Benchmark for SnPO3F (P21/c)

Volume. Calculations give 14.47 Å³/atom with r2SCAN+rVV10, 14.01 Å³/atom with vdW-DF-cx, 14.97 Å³/atom with rVV10 and 14.81 Å³/atom with HSE06+D3. Measurements give 14.88 Å³/atom (diffraction).